First-principles data

* WMoO$_6$ (tungsten molybdenum oxide) (P4mm, tetragonal), -0.8% uniaxial strain parallel to [100]: MACE-MPA-0 (machine-learned potential) (remark: without LO-TO splitting) highest phonon wavenumber at q = 0 (without LO–TO splitting) 971 cm-1
* ScTiO3 (R-3c): SevenNet-l3i5 (machine-learned potential) (remark: without LO-TO splitting) highest phonon wavenumber at q = 0 (without LO–TO splitting) 524 cm-1
* YIn4N5 (I4/mmm): PET-OMat-S (machine-learned potential) (remark: without LO-TO splitting) highest phonon wavenumber at q = 0 (without LO–TO splitting) 535 cm-1
* MgAgHBr$_2$ (Pmmm, orthorhombic): DFT (PBEsol) (remark: without LO-TO splitting) highest phonon wavenumber at q = 0 (without LO–TO splitting) 1696 cm-1
* Mn$_2$SiTeO$_7$ (Cm, monoclinic): PET-OMat-S (machine-learned potential) (remark: without LO-TO splitting) highest phonon wavenumber at q = 0 (without LO–TO splitting) 824 cm-1
* Sn$_4$GeC$_3$ (P-43m, cubic): PET-MAD-S 1.6 (machine-learned potential) (remark: without LO-TO splitting) highest phonon wavenumber at q = 0 (without LO–TO splitting) 535 cm-1
* Tl$_2$Cs$_2$BrCl$_5$ (I4mm, tetragonal): PET-OMAD-S (machine-learned potential) (remark: without LO-TO splitting) highest phonon wavenumber at q = 0 (without LO–TO splitting) 215 cm-1
* intermetallic Cu$_6$AlGa (Pmm2, orthorhombic): SevenNet-l3i5 (machine-learned potential) (remark: without LO-TO splitting) highest phonon wavenumber at q = 0 (without LO–TO splitting) 286 cm-1
* hcp elemental magnesium, -0.8% (11-20) biaxial strain: PET-OMAD-S (machine-learned potential) (remark: without LO-TO splitting) highest phonon wavenumber at q = 0 (without LO–TO splitting) 258 cm-1; vs expt.: unstrained Mg (hcp, P63/mmc): highest zone-centre phonon 7.23 THz (290 K, Γ3+ mode, from force-constant fit to measured phonon data)
* Li6NBr3 (Fm-3m), at 16 GPa: SevenNet-0 (machine-learned potential) (remark: without LO-TO splitting) highest phonon wavenumber at q = 0 (without LO–TO splitting) 858 cm-1
* BaZn$_4$Si$_3$ (barium zinc silicide) (P4/mmm, tetragonal): r²SCAN+rVV10 (remark: without LO-TO splitting) highest phonon wavenumber at q = 0 (without LO–TO splitting) 355 cm-1
* CdZnS$_2$ (cadmium zinc sulfide) (P3m1, trigonal), +2% uniaxial strain parallel to [0001]: DFT (PBEsol) (remark: without LO-TO splitting) highest phonon wavenumber at q = 0 (without LO–TO splitting) 317 cm-1
* ZrSiTe, sheet: WC (remark: doubtful: differences from other cells or methods may come from unequal k-meshes, smearings or other settings; without LO-TO splitting) highest phonon wavenumber at q = 0 (without LO–TO splitting) 331 cm-1
* Cd$_2$SSe (P-6m2, hexagonal), +2.4% (0001) biaxial strain: PBEsol+D3 (remark: without LO-TO splitting) highest phonon wavenumber at q = 0 (without LO–TO splitting) 213 cm-1
* CdHgS$_2$ (cadmium mercury sulfide) (P-4m2, tetragonal): BLYP (remark: without LO-TO splitting) highest phonon wavenumber at q = 0 (without LO–TO splitting) 254 cm-1
* β-Si3N4 (P63/m): DFT (PBEsol) (remark: without LO-TO splitting) highest phonon wavenumber at q = 0 (without LO–TO splitting) 1040 cm-1; vs expt.: highest zone-centre phonon 1047 cm⁻¹ (Raman)
* LiSbTe$_2$ (P-3m1, trigonal), -2% uniaxial strain parallel to [0001]: DFT (PBEsol) (remark: without LO-TO splitting) highest phonon wavenumber at q = 0 (without LO–TO splitting) 258 cm-1
* Zn$_2$Cd$_2$HgSe$_5$ (zinc cadmium mercury selenide) (P3m1, trigonal): PET-MAD-S 1.6 (machine-learned potential) (remark: without LO-TO splitting) highest phonon wavenumber at q = 0 (without LO–TO splitting) 230 cm-1
* InSbTe$_3$, atomically thin sheet: MACE-MPA-0 (machine-learned potential) (remark: without LO-TO splitting) highest phonon wavenumber at q = 0 (without LO–TO splitting) 173 cm-1
* intermetallic NbCo$_2$ (Fd-3m, cubic): SevenNet-0 (machine-learned potential) (remark: without LO-TO splitting) highest phonon wavenumber at q = 0 (without LO–TO splitting) 299 cm-1
* intermetallic La$_2$PtIn$_5$Ga$_5$ (I-4m2, tetragonal): PET-OMat-S (machine-learned potential) (remark: without LO-TO splitting) highest phonon wavenumber at q = 0 (without LO–TO splitting) 223 cm-1
* MnAu (Pm-3m): PET-OMat-S (machine-learned potential) (remark: not the ground state; without LO-TO splitting) highest phonon wavenumber at q = 0 (without LO–TO splitting) 158 cm-1
* InAlO$_3$ (indium aluminum oxide) (R32, rhombohedral): MACE-MPA-0+D3(BJ) (machine-learned potential) (remark: without LO-TO splitting) highest phonon wavenumber at q = 0 (without LO–TO splitting) 672 cm-1
* fluorite cadmium difluoride (Fm-3m, cubic): r²SCAN+D4 (remark: without LO-TO splitting) highest phonon wavenumber at q = 0 (without LO–TO splitting) 316 cm-1; vs expt.: highest zone-centre phonon 315 cm⁻¹ (300 K, Raman scattering)
* RbAgCl$_2$ (rubidium silver chloride) (P-3m1, trigonal): SevenNet-l3i5 (machine-learned potential) (remark: without LO-TO splitting) highest phonon wavenumber at q = 0 (without LO–TO splitting) 172 cm-1
* CdGeNAs (P3m1), on the lattice of CdGeNSb: PET-OMat-S (machine-learned potential) (remark: without LO-TO splitting) highest phonon wavenumber at q = 0 (without LO–TO splitting) 607 cm-1
* intermetallic ScAuAl (F-43m, cubic): DFT (PBE) (remark: without LO-TO splitting) highest phonon wavenumber at q = 0 (without LO–TO splitting) 240 cm-1
* Sn$_3$SiGe$_4$ (P3m1, trigonal), (11-20)-plane biaxial strain: -1.5%, cell clamped out of plane: GFN1-xTB (tight binding) (remark: without LO-TO splitting) highest phonon wavenumber at q = 0 (without LO–TO splitting) 308 cm-1
* titanium(III) nitride, constrained to the HfN lattice: r2SCAN meta-GGA (remark: without LO-TO splitting) highest phonon wavenumber at q = 0 (without LO–TO splitting) 307 cm-1
* MnSr$_2$TeO$_6$ (I4/m, tetragonal): PET-OMat-S (machine-learned potential) (remark: not the ground state; without LO-TO splitting) highest phonon wavenumber at q = 0 (without LO–TO splitting) 664 cm-1
* Mg2STe (P3m1): DFT (PBEsol) (remark: without LO-TO splitting) highest phonon wavenumber at q = 0 (without LO–TO splitting) 362 cm-1
* Li$_3$Ag$_2$Cl$_4$Br (R3m, rhombohedral): MACE-MPA-0 (machine-learned potential) (remark: without LO-TO splitting) highest phonon wavenumber at q = 0 (without LO–TO splitting) 397 cm-1